{"formula": "nickel", "xc": "PBE", "C12 [GPa]": 161.6, "C44 [GPa]": 131.9, "highest spin moment of any atom [Bohr magnetons]": 0.658, "experimental value": "C12 = 147.3 GPa (cubic, single crystal, 298 K), C44 = 131.7 GPa (0 K), ordered moment = 0.62 μB (for Ni, neutron scattering)"}